First-principles data

crystal, space group, system, theory, remark, highest phonon wavenumber at q = 0 (without LO–TO splitting) [cm^-1], experimental value
B1 InN, -, -, DFT (PBEsol), without LO-TO splitting, 277, "InN (F-43m): highest zone-centre phonon = 457 cm⁻¹ (film, Raman scattering)"
Sn2SSe, P4/mmm, -0.8% uniaxial strain along [100], DFT (r2SCAN), without LO-TO splitting, 94, -
K4Ag2AsBi, Amm2, +1.5% biaxial strain in the (001) plane, DFT (PBEsol), without LO-TO splitting, 213, -
B20 CoSi, P213, -, DFT (PBE), without LO-TO splitting, 421, "highest zone-centre phonon = 420 cm⁻¹ (single crystal, infrared reflectivity)"